First-principles data

When CeCoC2 [Amm2] is calculated with r²SCAN, the maximum local magnetic moment is 0.56 μ_B and the magnitude of the spin polarisation of the Fermi-level density of states is 55 %. We ran r2SCAN+U on Cu4FeCr3O8 [R-3m, no. 166] and found that its maximum local magnetic moment is 3.97 μ_B, its net magnetization is 0.26 T and its energetic preference for ferromagnetism over the lowest-lying alternative ordering is -15 meV per magnetic atom. When CrV2I6 [C2/m, no. 12] is calculated with r2SCAN+U+rVV10 (remark: the magnetic order is undecided), the maximum local magnetic moment is 3.79 μ_B, the net magnetization is 0.39 T and the energetic preference for ferromagnetism over the lowest-lying alternative ordering is 1 meV per magnetic atom. We ran r²SCAN on LiNi2(PO4)2 [Amm2] and found that its maximum local magnetic moment is 1.65 μ_B, its net magnetization is 0.34 T, its magnitude of the spin polarisation of the Fermi-level density of states is 9 % and its energetic preference for ferromagnetism over the lowest-lying alternative ordering is 10.6 meV per magnetic atom. When Mn2PtGe [P4/mmm] is calculated with r²SCAN, the maximum local magnetic moment is 3.87 μ_B, the net magnetization is 0.00 T, the magnitude of the spin polarisation of the Fermi-level density of states is 0.0 % and the energetic preference for ferromagnetism over the lowest-lying alternative ordering is -123.3 meV per magnetic atom. We ran r2SCAN+rVV10 on RuTcBr2Cl4 [C2/m, no. 12] and found that its maximum local magnetic moment is 1.79 μ_B, its net magnetization is 0.00 T and its energetic preference for ferromagnetism over the lowest-lying alternative ordering is -72 meV per magnetic atom. We ran GGA-PBE on RbCrCl3 [C2/c, no. 15] and found that its maximum local magnetic moment is 3.30 μ_B, its net magnetization is 0.00 T and its energetic preference for ferromagnetism over the lowest-lying alternative ordering is -51 meV per magnetic atom. We ran r²SCAN on Rb2Co2O5 [Cccm, no. 66] and found that its maximum local magnetic moment is 2.66 μ_B, its net magnetization is 0.00 T and its energetic preference for ferromagnetism over the lowest-lying alternative ordering is -528 meV per magnetic atom. We ran GGA-PBE on Mn3Sb4 [C2/m, no. 12] and found that its maximum local magnetic moment is 2.99 μ_B, its net magnetization is 0.62 T, its magnitude of the spin polarisation of the Fermi-level density of states is 8 % and its energetic preference for ferromagnetism over the lowest-lying alternative ordering is 6 meV per magnetic atom. When CsCoCrCl6 [F-43m] is calculated with r²SCAN, the maximum local magnetic moment is 2.84 μ_B, the net magnetization is 0.31 T and the energetic preference for ferromagnetism over the lowest-lying alternative ordering is 12 meV per magnetic atom. We ran r2SCAN+U+rVV10 on Rb2CoCl5 [P4/mmm, no. 123] and found that its maximum local magnetic moment is 2.11 μ_B, its net magnetization is 0.00 T and its energetic preference for ferromagnetism over the lowest-lying alternative ordering is -46 meV per magnetic atom. We ran r2SCAN+U on CoO [P63/mmc, no. 194] and found that its maximum local magnetic moment is 2.57 μ_B, its net magnetization is 0.00 T and its energetic preference for ferromagnetism over the lowest-lying alternative ordering is -81 meV per magnetic atom. As measured, CoO (rock salt, Fm-3m) has an ordered moment of 3.8 μB (for Co). We ran r2SCAN+U on K3Ni2F8 [Cmmm, no. 65] and found that its maximum local magnetic moment is 1.72 μ_B, its net magnetization is 0.00 T and its energetic preference for ferromagnetism over the lowest-lying alternative ordering is -48 meV per magnetic atom. We ran r²SCAN on Ba2CuO2I2 [I4/mmm, no. 139] and found that its maximum local magnetic moment is 0.49 μ_B, its net magnetization is 0.00 T and its energetic preference for ferromagnetism over the lowest-lying alternative ordering is -60 meV per magnetic atom. We ran r²SCAN on Ba2AgTeO6 [I4/m, no. 87] and found that its maximum local magnetic moment is 0.41 μ_B, its net magnetization is 0.00 T and its energetic preference for ferromagnetism over the lowest-lying alternative ordering is -10 meV per magnetic atom. We ran r²SCAN on Mn3IrSi [P213, no. 198] and found that its maximum local magnetic moment is 3.78 μ_B, its net magnetization is 0.57 T, its magnitude of the spin polarisation of the Fermi-level density of states is 27 % and its energetic preference for ferromagnetism over the lowest-lying alternative ordering is -82 meV per magnetic atom. When it is measured, the ordered moment is 2.92 μB (for Mn, 5 K, powder neutron diffraction).